DFT results

Formula  Space group  System  Method  Remark  Result  lab value
RhPd7  Fm-3m  -  HSE06 hybrid DFT  -  density of states within about 0.2 eV of the Fermi level 0.996 states/eV per atom  -
In3AuSb4  P4/mmm  -  MS-B86bl  -  formation energy -0.02 eV per atom  -
PdNi2Si2  I4/mmm  -  v2-sregTM  -  density of states within about 0.2 eV of the Fermi level 0.612 states/eV per atom  -
chalcopyrite silver indium diselenide  I-42d  +1% biaxial strain in the (110) plane  LAK  -  energy relative to the unstrained cell 1.206 meV/atom; mean in-plane stress, positive in tension 0.718 GPa  -
ordered LaAs0.125P0.375Sb0.5  I4/mmm  -  DFT-LDA  -  theoretical band gap 0.00 eV  -
Nb2Cr3Mo  R-3m  -  SevenNet-0 (machine-learned potential)  -  formation energy -0.13 eV per atom  -
PbBi2Te2Se2  P2/m  +1.5% uniaxial strain along [100]  r2SCAN+rVV10  -  volume 32.3 Å³ per atom  -
KBaAgHfS4  P-42c  -  PBEsol0  -  theoretical band gap 3.24 eV  -
ordered Tl2Se2.5Te0.5  I4/m  at 2 GPa  PET-OMat-S (machine-learned potential)  -  volume 27.2 Å³ per atom  -
TiW2CrN2  P4mm  -  MACE-MPA-0 (machine-learned potential)  -  volume 11.2 Å³ per atom  -
TaCo3Si5  I-4m2  -  r2SCAN meta-GGA  -  formation energy -0.40 eV per atom  -
vacancy-ordered double perovskite Rb2SeBr6  -  -  HSE06 hybrid DFT  -  elastic constant C44 6.71 GPa; Poisson's ratio (Hill average) 0.267; longitudinal speed of sound in a polycrystal 2.131 km/s; transverse speed of sound in a polycrystal 1.202 km/s; elastic Debye temperature 122.3 K  -
HfMo2  Fd-3m  -  rVV10+SOC  -  volume 18.4 Å³ per atom  volume 17.97 Å³/atom (diffraction)
Ca2MgCo2  Immm  -  r2SCAN meta-GGA  doubtful: it relaxed to a cell whose proportions differ from the given one's by over 8%  formation energy 0.22 eV per atom  -
C4H10Cl2N6O4Zn  P21/c  at 4 GPa  HSE06 hybrid DFT  -  theoretical smallest direct gap 6.209 eV  -
chromium monosilicide  P21/c  -  r2SCAN meta-GGA  -  volume 11.7 Å³ per atom  CrSi (P213): volume 12.33 Å³/atom (diffraction)
TaFe2  Fd-3m  -  PET-OMat-S (machine-learned potential)  -  bulk modulus 122 GPa  -
U2Ti  P6/mmm  -  r2SCAN meta-GGA  -  theoretical band gap 0.00 eV  -
SmRuGe  P4/nmm  on the lattice of SmFeGe  N12  -  density of states within about 0.2 eV of the Fermi level 2.518 states/eV per atom; spin polarisation near the Fermi level 80.17 %; largest spin moment on one atom 5.570 μB  -
MnNiSn  F-43m  -  HSE06 hybrid DFT  -  theoretical band gap 0.00 eV  -
Hf2Co6B  Fm-3m  +0.75% biaxial strain in the (001) plane  SCAN  -  magnetic moment 0.32 μB per atom  -
ordered GaTe0.5Se0.5  P-6m2  -  PET-OMat-S+D3(BJ) (machine-learned potential)  -  bulk modulus 29 GPa  -
CuRh2O4  Fd-3m  -  r2SCAN meta-GGA  -  magnetic moment 0.14 μB per atom  -
ordered Ta0.5Nb0.5Pd3  P-6m2  +1% biaxial strain in the (11-20) plane  HSE06 hybrid DFT  -  theoretical band gap 0.00 eV  -
Rh2CoPb  I4/mmm  -  PET-OMat-S (machine-learned potential)  -  formation energy 0.16 eV per atom  -
TlCdCrBr6  P312  -  vdW-DF2  -  electron effective mass 0.94 electron masses  -
yttrium monocarbide  Cmcm  on the lattice of YB  HSE06 hybrid DFT  -  density of states within about 0.2 eV of the Fermi level 0.416 states/eV per atom; mean Fermi velocity 5.165 10⁵ m/s  -
MgGa2Te4  P-42m  -  DFT-LDA  -  median energy of the optical transitions 3.655 eV  -
C6F4Cl2  P21/c  -  rVV10  -  formation energy -0.69 eV per atom  -
Mg2Zn4Se5Te  Cm  -1% biaxial strain in the (100) plane  DFT (PBEsol)  -  electron effective mass 0.12 electron masses  -
ditungsten boride  I4/mcm  -  HISS+SOC  -  density of states within about 0.2 eV of the Fermi level 0.377 states/eV per atom  -
Ti5Ru6Al  Immm  -  r2SCAN meta-GGA  -  density of states within about 0.4 eV of the Fermi level 0.310 states/eV per atom; shear modulus (Hill average) 117.3 GPa; Young's modulus (Hill average) 300.8 GPa; Poisson's ratio (Hill average) 0.282; longitudinal speed of sound in a polycrystal 6.745 km/s; transverse speed of sound in a polycrystal 3.717 km/s  -